DFT results

| formula | space group | system | method | remark | result | expt. |
|---|---|---|---|---|---|---|
| La2NiGeO6 | C2/m, #12 | neutral Ni antisite on the La site, 30-atom cell, from the pure elements | DFT-PBEsol | not the ground state | formation energy 8.23 eV | - |
| MoAl4 | I4/m, #87 | - | DFT-PBEsol | - | enthalpy of formation -0.22 eV atom⁻¹ | - |
| PtPd3In4 | R-3m, #166 | neutral In vacancy (next to 5 Pd and 3 Pt), 32-atom cell, from the pure elements | DFT-HSE06 | doubtful: it includes the strain energy of another functional's geometry | formation energy 1.65 eV | - |
| Mg7In | Fm-3m, #225 | neutral Mg vacancy (next to 12 Mg), 64-atom cell | MS-PBEl | - | mean density of states in a window of roughly ±0.4 eV centred on E_F 0.437 states/eV per atom | - |
| Tl2MnSnCl6 | R-3, #148 | (10-10) surface, 8.6 Å film | DFT-HSE06 | not the ground state | valence band maximum below the vacuum level 6.58 eV | - |
| TaW5 | C2/m | (110) surface, 12.0 Å film | DFT-r2SCAN | - | average distance from each atom to its closest neighbor 2.661 Å; film thickness (nucleus to nucleus) 10.68 Å; shortest nearest-neighbor distance 2.560 Å | - |
| Ru4Ni | Immm | (001) surface, 6.5 Å film | DFT-HSE06 | doubtful: it includes the strain energy of another functional's geometry | surface energy σ 2.77 J/m2 | - |
| Au5Ag5Sn2 | C2/m | Pd substituting for Au (next to 7 Ag, 3 Au and 2 Sn), 1 in 15 | DFT (LDA) | doubtful: it includes the strain energy of another functional's geometry | substitution energy E_sub -0.42 eV | - |
| FePd3Cu | Cmcm, #63 | (100) surface, 3.9 Å film | DFT-HSE06 | doubtful: it includes the strain energy of another functional's geometry | surface energy σ 1.57 J/m2 | - |
| TaPt7 | C2/m | neutral Ta-on-Pt antisite (next to 9 Pt and 3 Ta), 32-atom cell, Ta-rich | MACE-MPA-0 (machine-learned potential) | - | formation energy -1.47 eV | - |
| PdAuAg6 | P-6m2, #187 | neutral Ag vacancy (site 2 of 2), 24-atom cell, from the pure elements | MACE-MPA-0 (machine-learned potential) | - | formation energy 0.88 eV | - |
| RbKNaSb | F-43m | neutral K vacancy, 32-atom cell | DFT-HSE06 | doubtful: the k-mesh, or the interpolation on it, may be too coarse | theoretical widest band gap in the vicinity of the Fermi level 1.064 eV | - |
| Y5Ir4Ni | P4/mmm, #123 | (110) surface, 9.4 Å film | DFT-HSE06 | - | electron work function 3.53 eV | - |
| NiTa2O6 | P42/mnm | Mn substituting for Ni, 1 in 4 | DSH | - | theoretical widest band gap in the vicinity of the Fermi level 4.013 eV; theoretical occupied-unoccupied gap 4.013 eV; net spin magnetisation per cell 11 Bohr magnetons; highest spin moment of any atom 4.445 Bohr magnetons | - |
| BaSe3 | Pc, #7 | neutral Se vacancy (site 1 of 3), 32-atom cell | DFT-PBEsol | - | average outward relaxation of the first-neighbor shell around the defect -0.643 Å; largest displacement magnitude among host-lattice atoms 0.833 Å | - |
| ScTiCu4Al2 | Fddd, #70 | Lu incorporated on the Sc sublattice, 1 in 4 | r²SCAN+D3(BJ)+SOC | - | mean density of states in a window of roughly ±0.4 eV centred on E_F 0.309 states/eV per atom | - |
| SrLa2 | I4/mmm, #139 | (110) surface, 10.6 Å film | r²SCAN+SOC | - | surface energy σ 0.60 J/m2 | - |
| TiRhGe | - | (11-20) film, about 9 Å thick (on the ordered crystal's own axes) | BEEF-vdW | - | electron work function 4.63 eV | - |
| BaPt2Au3 | P6/mmm, #191 | - | DFT-r2SCAN | - | B_0 119 GPa | - |
| MnP-type NiSi | - | (001) surface, 13.8 Å film | DFT-r2SCAN | - | surface energy σ 2.08 J/m2 | - |
| Hf3ZrS4Te4 | Pm | sheet, 2 layers | rev-vdW-DF2 | - | mean density of states in a window of roughly ±0.2 eV centred on E_F 0.143 states/eV per atom | - |
| BaCu2GeS4 | P3121, #152 | neutral S vacancy (site 2 of 2), 24-atom cell | DFT-r2SCAN | - | average outward relaxation of the first-neighbor shell around the defect 0.185 Å; largest displacement magnitude among host-lattice atoms 0.536 Å | - |
| RhGa3 | P42/mnm, #136 | - | DFT-r2SCAN | - | lattice parameter a 6.481 Å; c lattice constant 6.583 Å; ρ 7.496 g/cc; average distance from each atom to its closest neighbor 2.438 Å; shortest nearest-neighbor distance 2.436 Å | a = 6.481, c = 6.527 Å (powder XRD) |
| Hf3Rh2NiInAl2 | Cm, #8 | neutral Al antisite on the Rh site, 27-atom cell, from the pure elements | DFT-PBEsol | - | formation energy 1.44 eV | - |